First-principles data

Crystal & Space group & Case & Theory & Result & experiment \\
\hline
2H-LiNbS2 & P6_3/mmc & temperature: 300, bands: hse06, carriers: holes, doping: 19 & strained cells' levels (r2SCAN, without spin-orbit coupling) & DP constant for holes 3.1 eV & - \\
Cl4 F1 In1 Zr1 & C2/m & - & DFT (r2SCAN) & ΔEf -2.14 eV per atom & - \\
Cu1 Mg2 S4 Sb1 & R3m & - & DFT (r2SCAN) & electronic part of the relative permittivity at the r²SCAN level 9.19 & - \\
CoPtO2 delafossite & - & - & DFT (r2SCAN) & integrated solar absorptance A_sol of an optically flat surface 48 %; quasi-static Q_LSPR (−ε1/ε2) at 633 nm 0.00; spectral reflectance at 633 nm 44 %; visible light transmittance of a film 10 nm thick 29 %; reflectance difference between polarizations at 633 nm 13 points; imaginary part of the interband dielectric function averaged over 800–2500 nm 9.9 & - \\
Co3 Ni2 Th1 & P6/mmm & - & DFT (r2SCAN) & ρ 10.39 g cm⁻³; energy above the convex hull of competing phases 5 meV atom⁻¹; E_coh 5.10 eV per atom; total density of states (TDOS) at EF 0.79 per eV per atom & - \\
Y2SiI2 & R-3m & - & rev-vdW-DF2 & ρ 4.81 g cm⁻³; energy above the convex hull of competing phases -18 meV atom⁻¹; total density of states (TDOS) at EF 0.10 per eV per atom & - \\
Ge2 Mg1 O4 & P2/m & - & DFT (r2SCAN) & net magnetization 0.00 μB/atom & - \\
La6 Th1 Y1 & Fm-3m & - & DFT (r2SCAN) & total density of states (TDOS) at EF 1.75 per eV per atom & - \\
HoCuSnCl6 & P3 & - & DFT (r2SCAN) & static k value 9.7 & - \\
La2IrIn8 & P4/mmm & - & PBEsol with the coupling to phonons & electronic heat capacity coefficient γel 13.93 mJ/(mol K²) & - \\
BaLaAgBr6 & P-6 & - & r2SCAN+rVV10 & static k value 10.5 & - \\
RaBe2S3 & Cmcm & - & DFT (r2SCAN) & mean atomic volume 21.0 A^3/atom & - \\
Ag2 S4 W1 & I-42m & - & DFT (r2SCAN) & ρ 4.91 g cm⁻³; energy above the convex hull of competing phases 63 meV atom⁻¹; E_coh 4.03 eV per atom & - \\
Ba2 Ga1 Ir1 & Amm2 & - & DFT-PBE & calculated band gap Eg 0.00 eV & - \\
Cl10 H30 Ir2 N10 Pt1 & C2/m & - & r2SCAN+D4 & mean atomic volume 10.9 A^3/atom & volume = 11.07 Å³/atom (294 K, diffraction) \\
Pd1 Ru2 Zr3 & Cmmm & - & DFT-PBE & net magnetization 0.00 μB/atom & - \\
TlSe-type KInS2 & I4/mcm & - & DFT (r2SCAN) & calculated direct band gap 2.73 eV & - \\
Li1 Sn1 & P4/mmm & - & phonons alone in PBEsol, at 300 K & electron mean free path at room temperature 11.6 nm & - \\
AlB2-type BaGa2 & P6/mmm & - & r2SCAN+rVV10 & ωp (maximum over directions) 3.44 eV; difference between the maximum and minimum plasma frequencies 1.65 eV & - \\
As1 La1 O3 & Pm-3m & - & r2SCAN+rVV10 & ρ 6.53 g cm⁻³; energy above the convex hull of competing phases 597 meV atom⁻¹; E_coh 5.29 eV per atom; total density of states (TDOS) at EF 0.19 per eV per atom & - \\
Ga1 Li1 O2 & I4_1/amd & - & DFT (r2SCAN) & electron effective mass m* 0.37 m0 & - \\
NaBaIrH6 & F-43m & - & DFT (r2SCAN) & high-frequency dielectric constant 3.47; lowest optical phonon frequency at Γ 102 cm⁻¹; highest Γ-point phonon frequency including LO–TO splitting 2039 cm⁻¹; mean wavenumber of the polar vibrational modes 107 cm⁻¹ & - \\
O7 Si1 Ti1 Y2 & Pm & - & DFT (r2SCAN) & net magnetization 0.00 μB/atom & - \\
Ba2 O6 Po1 Ti1 & Fm-3m & - & hybrid DFT (HSE06) & mean atomic volume 14.6 A^3/atom & - \\